Simulation summary

Crystal	Symmetry	Case	Functional	Result	experimental value
Pb2SnO4	P42/mbc	-	hybrid DFT (HSE06)	computed least direct gap 3.32 eV; density 8.01 g/cm³; energy above competing phases -18 meV/atom	-
Ti₄MoC₄	I4/m, no. 87	interstitial H atom	DFT (r2SCAN)	binding energy of one added H atom 0.76 eV; volume that one added H atom takes up -0.2 Å³; change of the cell's net moment with one H atom added 0.00 μB	-
ZrSnTe₃	Pnma, no. 62	-	r²SCAN+rVV10	density 5.96 g/cm³; cohesive energy 4.12 eV/atom	-
Y₂WO₆	P2₁2₁2₁, no. 19	-	DFT (r2SCAN)	volume 13.0 Å³ per atom	volume 13.01 Å³/atom (diffraction)
chalcopyrite BeSiAs₂	-	-	G0W0 with spin-orbit coupling	computed band gap 1.81 eV	-
Y₁₂Ag₅In(121)	Immm, no. 71	-	DFT (r2SCAN)	surface energy 1.11 J/m²	-
TiIrSn	F-43m	(111) surface	DFT (r2SCAN)	adsorption energy of F by r2SCAN -2.345 eV	-
Sc₄Rh₂In₅	P2/m, no. 10	-	DFT (r2SCAN)	formation energy -0.68 eV per atom	-
TlAgZn2S4	I-42m	(102) surface	DFT (r2SCAN)	surface energy 0.43 J/m²	-
Ba₃CaTi₄(PO₄)₈	C2/m, no. 12	spin polarization neglected	r²SCAN+U	volume 13.5 Å³ per atom	-
calcite LuBO3	R-3c	-	DFT (r2SCAN)	formation energy -3.31 eV per atom	-
FeCo5Al4	P4/mmm	-	DFT (r2SCAN)	largest atomic moment 3.04 μB; magnetisation 0.58 T; size of the spin polarisation at Fermi level 51 %; lead of parallel spins over the best other order 7 meV per magnetic atom	-